Within revTPSS, Li3PTe4 (space group P-43m, No. 215) is found to have a mh* (harmonic average over directions) of 1.403 m0. Within WC, La2VAsO8 (space group I-4m2, No. 119) is found to have a theoretical bandgap energy of 3.52 eV. GaAlBN3 (space group Imm2, No. 44) was studied in HSE06, where its theoretical smallest direct gap equals 4.725 eV. NaNiO2 (sodium nickel oxide) (space group P21/c, No. 14) was studied in HSE12s, where its cell volume per atom equals 9.6 A^3/atom. Experiment gives NaNiO2 (C2/m) a volume of 9.98 Å³/atom (diffraction). Within r2SCAN+D3(BJ)-ATM, BeCdZn2O4 (space group R3m, No. 160) is found to have an electron effective mass m* of 0.25 m0. Within PBEsol, NaHClF (space group Pmn21, No. 31) is found to have an average high-frequency dielectric constant of 2.225 and a directionally averaged long-wavelength refractive index of 1.492. AgY2ScC (space group P4/mmm, No. 123) was studied in PBEsol, where its elastic stiffness constant C33 equals 192.3 GPa, its elastic stiffness constant C44 equals 45.17 GPa, its Poisson's ratio (Voigt–Reuss–Hill average) equals 0.266, its isotropic aggregate VP equals 5.266 km s⁻¹, its S-wave velocity of the polycrystalline material equals 2.973 km s⁻¹ and its θD from elastic constants equals 357.0 K. CoCu2 (space group P-62m, No. 189) was studied in AM05 (remark: doubtful: it includes the strain energy of another functional's geometry), where its E_f equals 0.26 eV/atom. Within N12, As2SSe2 (space group R-3m, No. 166) is found to have an electron effective mass m* of 0.15 m0. MoC (molybdenum monocarbide) (space group P21/m, No. 11) was studied in LDA (VWN), where its near-Fermi-level density of states (DOS, window half-width ≈ 0.4 eV) equals 0.478 states/eV per atom. HgSnS2 (space group P63mc, No. 186) was studied in PBE0, where its theoretical bandgap energy equals 1.56 eV. Be2CdZnTe4 (space group I-4, No. 82) was studied in HSE06, where its theoretical bandgap energy equals 2.82 eV. Within PBEsol, BaRh3Al2 (space group P6/mmm) is found to have a cell volume per atom of 17.9 A^3/atom. LaNi4Cu (space group F-43m, No. 216) was studied in HSE06, where its E_f equals -0.11 eV/atom. When LaNi4Cu (P6/mmm) is measured, the formation enthalpy is -34.2 kcal/mol (298 K, aluminum solution calorimetry). AuAg (space group P-6m2, No. 187) was studied in PBEsol, where its E_f equals -0.03 eV/atom. Measurements on Ag0.5Au0.5 (alloy, Fm-3m) find a formation enthalpy of -0.95 kcal/mol (solid solution). TiCoPtAl (space group I-4m2, No. 119) was studied in PBEsol, where its lowest optical phonon frequency at Γ (imaginary shown as negative) equals 118.0 1/cm. MoSTe (space group C2/m, No. 12) was studied in rVV10, where its near-Fermi-level density of states (DOS, window half-width ≈ 0.2 eV) equals 0.400 states/eV per atom. Within PET-OMAD-S (machine-learned potential), KNaCdS2 (space group I-4m2) is found to have a cell volume per atom of 25.0 A^3/atom. Within HSE06, LaThN2I (space group P21/m) (at 2 GPa) is found to have a cell volume per atom of 25.0 A^3/atom. CdHg2TeSSe (space group P21) was studied in PBEsol, where its E_f equals -0.29 eV/atom. CuAlSe2 (copper aluminum diselenide) (space group P42/m, No. 84) was studied in mBJ, where its theoretical bandgap energy equals 2.86 eV. Experimentally, CuAlSe2 (chalcopyrite, I-42d) has a band gap of 2.67 eV (298 K). ScCuHfS4 (space group Imma) was studied in HSE06, where its theoretical smallest direct gap equals 0.895 eV. Ca2H2BrI (space group P4mm, No. 99) was studied in PBEsol, where its θD from elastic constants equals 241.0 K. Ti2Al (space group Cmcm, No. 63) was studied in r2SCAN+D3(BJ), where its cell volume per atom equals 16.1 A^3/atom.